Q: What does vdW-DF2 give for orthorhombic In₂Te₃ (Imm2)?
A: The volume is 41.3 Å³/atom.
When In2Te3 (F-43m) is measured, the volume is 35.18 Å³/atom (diffraction).

Task: estimate the rVV10 result for hexagonal Y₅Pb₃ (P6₃/mcm).
Answer: volume 29.9 Å³/atom

Task: estimate the rVV10 result for benitoite (BaTiSi₃O₉).
Answer: elastic constant C33 206 GPa, elastic constant C44 54.4 GPa and elastic constant C66 58.0 GPa

Q: What does HSE06 give for tetragonal LiGdF₄ (I4₁/a) (using the r²SCAN-D3 relaxed structure) (remark: on the structure from r²SCAN+D3, of the electrons alone, at long wavelengths)?
A: The refractive index is 1.50 and the birefringence is 0.0346.

Task: estimate the PBE+U result for monoclinic Li₂WO₃(TeO₃) (P2₁/c).
Answer: lattice constant a 5.439 Å, lattice constant b 13.238 Å, lattice constant c 8.635 Å and cell angle β 125.13 degrees

Task: estimate the revTPSS result for tetragonal zircon BiVO₄.
Answer: bulk modulus 117 GPa
As measured, BiVO4 (C2/c) has a bulk modulus of 150 GPa.

Q: What does r²SCAN+D3 give for AlB2-type LuB₂?
A: The energy of formation is -0.80 eV/atom.

Q: What does r²SCAN+D4 give for sodalite-type Ca₄Al₆WO₁₆ (I-43m)?
A: The energy of formation is -3.20 eV/atom.

Task: estimate the rVV10 result for orthorhombic CsLu₇S₁₁ (Cmce).
Answer: lattice constant a 15.291 Å, lattice constant b 13.447 Å and lattice constant c 18.884 Å
In the lab, CsLu7S11 (Cmce) shows a = 15.228, b = 13.357, c = 18.777 Å (293 K, diffraction, on the paper's own axes).

Task: estimate the BEEF-vdW result for InTe (Fm-3m) (remark: the same as without the splitting, since it is a metal in BEEF-vdW).
Answer: highest phonon at Γ with LO-TO splitting 68.9 cm⁻¹

Q: What does HSE06+D3 give for cubic LiBaF₃ (Pm-3m)?
A: The lattice constant a is 3.944 Å.
Measurements on it find a = 3.996 Å (inverse cubic perovskite, X-ray powder diffraction).

Q: What does r²SCANh give for monoclinic Li₂In₂SiSe₆ (Cc)?
A: The theoretical least direct gap is 2.58 eV.
When Li2In2SiSe6 (Cc) is measured, the band gap is 2.54 eV (powder).

Task: estimate the PBE+D3 result for CsCl-type TiNi.
Answer: net moment 0.00 μB/atom

Q: What does rev-vdW-DF2 give for ureyite (NaCrSi₂O₆)?
A: The isotropic shear modulus is 72.3 GPa, the isotropic Young's modulus is 181 GPa, the isotropic Poisson's ratio is 0.251, the elastic constant C11 is 222 GPa, the elastic constant C12 is 88.5 GPa and the elastic constant C13 is 57.3 GPa.

Task: estimate the HSE06 result for lorándite TlAsS₂.
Answer: volume 28.4 Å³/atom
In the lab, it shows a volume of 25.76 Å³/atom (diffraction).

Q: What does r²SCANh give for BaMn2P2 (I4/mmm) (remark: in its own antiferromagnetic order)?
A: The net moment is 0.00 μB/atom.

Q: What does LDA give for orthorhombic CePt (Cmcm)?
A: The net moment is 0.15 μB/atom.

Q: What does PET-MAD (a learned potential that was trained on r²SCAN), at its own relaxed structure and not DFT's give for B₂S₃-I?
A: The volume is 21.4 Å³/atom.
Measurements on B2S3 (P21/c) find a volume of 20.04 Å³/atom (diffraction).

Task: estimate the BEEF-vdW result for alpha-Co (P6₃/mmc).
Answer: longitudinal speed of sound 6.09 km/s, transverse speed of sound 3.32 km/s and Debye temperature 492 K
When it is measured, the longitudinal speed of sound is 5.732 km/s, the transverse speed of sound is 3000 m/s, or 3 km/s and the Debye temperature is 445 K (compiled low-temperature limit).

Task: estimate the r²SCAN+rVV10 result for rock salt LaP (Fm-3m).
Answer: energy of formation -1.82 eV/atom
Measurements on LaP (Fm-3m) find a formation enthalpy of -72.2 kcal/mol (NaCl type).

Task: estimate the revTPSS result for orthorhombic MgB₄ (Pnma).
Answer: volume 8.8 Å³/atom
Experimentally, it has a volume of 9.04 Å³/atom (diffraction).

Task: estimate the AM05 result for inverse spinel CoGa₂O₄ (Imma).
Answer: spin moment of Co 2.41 μB

Task: estimate the r²SCAN0 result for tetragonal Ba₂GdNbO₆ (I4/m).
Answer: theoretical band gap 5.70 eV

Q: What does r²SCAN-L give for tetragonal CsAuI₃ perovskite?
A: The energy of formation is -0.81 eV/atom.